Calculated properties

Task: estimate the DFT (PBEsol) result for B2 RuZr (+2.4% biaxial strain parallel to (001)).
Answer: volume 17.4 Å³ per atom
In the lab, unstrained RuZr (Pm-3m) shows a volume of 17.16 Å³/atom (diffraction).

Task: estimate the DFT (r2SCAN) result for Zn3Mg3S5Te [P3m1, trigonal].
Answer: density 3.416 g/cm³, mean distance to the nearest neighbour 2.391 Å, lattice constant a 4.001 Å, lattice constant c 19.53 Å and mean distance from the Mg site to its 4 nearest neighbours 2.469 Å

Task: estimate the DFT (PBEsol) result for TiZrSr2O6 [Amm2, orthorhombic] (under 2 GPa pressure).
Answer: calculated band gap 2.69 eV

Q: What does DFT (PBE) give for SnGe3O8 [Immm, orthorhombic]?
A: The calculated smallest direct gap is 1.224 eV.

Q: What does DFT (PBE) give for Ag2Mn3NbC [Fd-3m, cubic]?
A: The volume is 14.5 Å³ per atom.

Q: What does DFT (PBE) give for fcc Ni?
A: The density of states within about 0.2 eV of the Fermi level is 1.697 states/eV per atom, the mean Fermi velocity is 2.756 10⁵ m/s, the spin polarisation near the Fermi level is -79.50 %, the shear modulus (Hill average) is 93.60 GPa, the Young's modulus (Hill average) is 242.3 GPa and the elastic constant C11 is 273.5 GPa.
Measurements on Ni (Fm-3m) find a shear modulus of 76 GPa (typical value), a Young's modulus of 210 GPa (fcc) and a C11 of 246.5 GPa (cubic, single crystal, 298 K).

Q: What does DFT (PBEsol) give for Cd3SrF8 [Pm-3m, cubic] (under 8 GPa pressure)?
A: The lowest optical phonon at the zone centre (negative if imaginary) is 112.6 cm⁻¹, the mean electronic relative permittivity is 2.711, the long-wavelength refractive index (mean over directions) is 1.646 and the birefringence (extraordinary less ordinary index) is 0.000.

Task: estimate the MACE-MPA-0 (machine-learned potential) result for Al3Ga2As5 [I-4m2, tetragonal].
Answer: volume 23.5 Å³ per atom

Q: What does DFT (PBE) give for NiCrAs [P-62m, hexagonal] (-3.6% biaxial strain parallel to (0001))?
A: The strain normal to the (0001) plane is 3.509 %.

Task: estimate the optB88-vdW result for Al2ScYN4 [P2/m, monoclinic].
Answer: formation energy -1.62 eV per atom

Q: What does DFT (PBEsol) give for Ni2HfSi2 [I4/mmm, tetragonal] (+1.6% biaxial strain parallel to (001))?
A: The density of states within about 0.2 eV of the Fermi level is 0.500 states/eV per atom.

Task: estimate the DFT (PBEsol) result for InBa2SbTe5 [Cmc21, orthorhombic].
Answer: volume 35.2 Å³ per atom
In the lab, InBa2SbTe5 (Pnma) shows a volume of 35.34 Å³/atom (153 K, diffraction).